With DFT (r2SCAN), we obtain for Ac2Ru2Al intermetallic [Cmce] a cell volume per atom of 23.7 A^3/atom.
Calculations on the copper hafnium sulfide Cu2Hf5S12 [R-3m] with DFT (r2SCAN) yield a cell volume per atom of 22.4 A^3/atom.
Calculations on the titanium aluminum silicide Ti2AlSi3 [Amm2] with DFT (r2SCAN) yield a cell volume per atom of 14.5 A^3/atom.
Calculations on TlSbO2 [C2/c] with r2SCAN+rVV10 yield a cell volume per atom of 19.9 A^3/atom.
With DFT (r2SCAN), we obtain for the rhodium zinc germanide Rh3Zn2Ge [P-3m1] a cell volume per atom of 13.4 A^3/atom.
Calculations on Rb5GdO4 [I-4m2] with DFT (r2SCAN) yield a cell volume per atom of 27.5 A^3/atom.
Calculations on NdOCl [P4/nmm] with DFT (r2SCAN) yield a cell volume per atom of 18.6 A^3/atom. In experiments on NdOCl (P4/nmm), the volume is 18.25 Å³/atom (diffraction).
With r2SCAN+rVV10, we obtain for the sodium aluminum telluride Na3AlTe3 [C2/c] a cell volume per atom of 32.2 A^3/atom. In the lab, Na3AlTe3 (P21/c) shows a volume of 31.50 Å³/atom (diffraction).
Calculations on ThNi [Pnma] with r2SCAN+rVV10 yield a cell volume per atom of 21.1 A^3/atom. In the lab, ThNi (Pnma) shows a volume of 21.61 Å³/atom (diffraction).
With DFT (r2SCAN), we obtain for CaSm4Pd2Sb [I4/mcm] a cell volume per atom of 26.9 A^3/atom.
With DFT (r2SCAN), we obtain for tetragonal BaNi2As2 [I4/mmm] a cell volume per atom of 20.1 A^3/atom.
Calculations on gallium antimonide with r2SCAN+rVV10 yield a cell volume per atom of 28.4 A^3/atom.
Calculations on B2 ScMg [Pm-3m] with DFT (r2SCAN) yield a cell volume per atom of 23.3 A^3/atom.
Calculations on scandium thiophosphate [P-1] with r2SCAN+rVV10 yield a cell volume per atom of 22.0 A^3/atom.
With DFT (r2SCAN), we obtain for the scandium cobalt phosphide ScCo6P4 [P-6m2] a cell volume per atom of 11.3 A^3/atom.
Calculations on Zr8P9Se7 [P4mm] with r2SCAN+rVV10 yield a cell volume per atom of 18.1 A^3/atom.